formula, space group, system, theory, remark, result, experiment
CaSe₅Ti₂, No. 5, -, r2SCAN meta-GGA, -, volume 25 Å³ per atom, -
Ca₂CuO₃ (dicalcium cuprate), No. 71, -1% [100] uniaxial strain, r2SCAN meta-GGA, -, theoretical band gap 0.0 eV, unstrained Ca2CuO3 (Immm): band gap = 1.7 eV (electron spectroscopy)
Ba₂Nb₂O₇, No. 12, -, DFT-LDA, without LO-TO splitting, highest zone-center phonon frequency 898 cm⁻¹, -
AlCLaO, No. 186, -, r2SCAN meta-GGA, -, lowest optical phonon at the zone centre (negative if imaginary) 84.63 cm⁻¹; mean lattice thermal conductivity at 300 K 7.258 W/(m K); lattice thermal conductivity across the c axis at 300 K 5.580 W/(m K); mean lattice thermal conductivity at 300 K with a single isotope of each element 7.259 W/(m K), -
AsAu₂BaCaP, No. 12, -, PET-OMAD-S (machine-learned potential), -, transverse speed of sound in a polycrystal 2.142 km/s; elastic Debye temperature 248.4 K, -
Sc3GaN4, Pmmm, -, PET-OMat-S (machine-learned potential), -, volume 11 Å³ per atom, -
CoW₃, No. 223, -, HSE06 hybrid DFT, -, net magnetic moment 0.7 μB per atom, -
rhombohedral perovskite CuLaO₃, -, -1% isotropic strain within the (101̄0) plane, r2SCAN meta-GGA, -, "density of states within about 0.2 eV of the Fermi level 0.252 states/eV per atom; energy relative to the unstrained cell 1.875 meV/atom; mean in-plane stress, positive in tension -2.731 GPa", -
O₃S₃Sc₄, No. 5, in the unit cell of Ti₄S₃O₃, HSE06 hybrid DFT, "doubtful: a control may not isolate what it is meant to, or may not be quite as described", theoretical smallest direct gap 3.491 eV, -
Ba₃S₂Se₄Sr₃, No. 8, -, DFT (PBEsol), -, bulk modulus 44 GPa, -
Se₂Sr, No. 15, -, PET-MAD-S 1.6 (machine-learned potential), -, volume 29 Å³ per atom, -
AlBaGaSe₄, No. 40, -, HSE06 hybrid DFT, -, theoretical smallest direct gap 3.513 eV, -
Ag₃K₂RbSb₂, No. 166, -, r²SCAN+D3(BJ), -, formation energy -0.4 eV per atom, -
Al₂InMn, No. 139, -, PBEsol+DMFT, -, theoretical band gap 0.0 eV, -
SnSe₂ (tin diselenide), No. 166, P = 1.5 GPa, vdW-DF3-opt1, -, lowest optical phonon at the zone centre (negative if imaginary) 102.2 cm⁻¹, -
SSe₃TaW, No. 6, -0.75% isotropic strain within the (001) plane, HSE06+D3(BJ), "doubtful: the cells may differ in a second way, such as a distortion that only some of them made, so their differences needn't come from the stated change", density of states within about 0.2 eV of the Fermi level 0.374 states/eV per atom; energy relative to the unstrained cell 2.379 meV/atom, -
Sr2SiO4, I4/mmm, -, DFT (PBEsol), -, lowest optical phonon at the zone centre (negative if imaginary) 145.4 cm⁻¹; mean lattice thermal conductivity at 300 K 11.90 W/(m K); lattice thermal conductivity across the c axis at 300 K 12.83 W/(m K); lattice thermal conductivity along the c axis at 300 K 10.02 W/(m K); mean lattice thermal conductivity at 300 K with a single isotope of each element 11.95 W/(m K); mean electronic relative permittivity 3.851, -
PdTa₂, No. 129, -, r2SCAN meta-GGA, -, density of states within about 0.2 eV of the Fermi level 0.784 states/eV per atom, -
SrCaO4, P2/c, -, BLYP+D3(BJ), -, bulk modulus 83 GPa, -
BaZrN2, P4/nmm, at 16 GPa, r2SCAN meta-GGA, -, change in volume -11.14 %, -
Be2GePbP4, I-4, -, DFT-LDA, doubtful: the gap is so narrow that the bands may be crossed or inverted, theoretical smallest direct gap 0.610 eV, -
BiO₂Rb, No. 15, -, DFT-LDA, -, formation energy -1.4 eV per atom, -
AuF₆Fe, No. 148, -, r²SCAN+rVV10, -, volume 13 Å³ per atom, -
O₈Si₃W, No. 71, -, HSE06 hybrid DFT, -, theoretical smallest direct gap 1.481 eV, -